At the r2SCAN meta-GGA level, BP in P63/mmc (-1.5% biaxial strain in the (0001) plane) shows a computed energy band gap of 0.84 eV. Measurements on unstrained BP (F-43m) find a band gap of 2.0 eV (300 K).

At the PET-OMat-S (machine-learned potential) level, tetragonal Pt5CuSi in P4/mmm shows a lowest ω_opt(Γ) (< 0 if imaginary) of 56.91 cm⁻¹.

At the r2SCAN+D3(BJ) level, orthorhombic WMo3S6Se2 in Imm2 (applied [001]–[100] shear of +5.4%) shows an effective mass of electrons of 0.62 m₀.

At the r2SCAN meta-GGA level, WIrO4 in Cmmm (-1% biaxial strain in the (100) plane) shows a density of electronic states g(E) within roughly 0.2 eV on either side of the Fermi level of 0.226 states/eV per atom, an E_strain of 4.738 meV atom⁻¹ and a mean biaxial stress (tension positive) of -6.571 GPa.

According to PBEsol+SOC, tetragonal CaReSb2 in P4/nmm (keeping the CaMnSb2 lattice) has a density of electronic states g(E) within roughly 0.2 eV on either side of the Fermi level of 0.675 states/eV per atom.

According to DFT-LDA, triclinic CsTlIn2ICl3 in P1 (ordering with P1 symmetry, 45% of pairs unlike) (remark: doubtful: it includes the strain energy of another functional's geometry) has an E_f of -1.12 eV/atom.

According to evGW0@r2SCAN, B1 KBr (under uniaxial strain of -1.5% in the [111] direction) has a computed lowest direct bandgap of 7.718 eV. In the lab, unstrained KBr (NaCl structure, Fm-3m) shows a band gap of 7.5 eV (approximate value).

According to r2SCAN+D3(BJ), monoclinic C2H12Tl2N2 in P21/c has a cell volume per atom of 10.8 Å3/atom.

According to DFT (PBEsol), CaSeO3 in P21/c (+1.5% biaxial strain in the (010) plane, other dimensions held) has an effective mass of electrons of 1.22 m₀.

According to PET-MAD-S 1.6+D3(BJ) (machine-learned potential), Mg2Cd3SSe4 in Imm2 has a lowest ω_opt(Γ) (< 0 if imaginary) of 35.20 cm⁻¹.

According to r2SCAN meta-GGA, orthorhombic Nb2MoIr3Co6 in Pmmm (under biaxial strain of +1.2% in the (001) plane) (remark: doubtful: the cells may be in different spin or electronic states, so their differences needn't come from the stated change) has a density of electronic states g(E) within roughly 0.4 eV on either side of the Fermi level of 0.623 states/eV per atom, a near-EF spin polarization of -24.32 % and a maximum local spin moment of 1.311 Bohr magnetons.

According to HSE06+D3(BJ), TaSe5 in Cmcm (at 3 GPa) has a density of electronic states g(E) within roughly 0.4 eV on either side of the Fermi level of 0.265 states/eV per atom.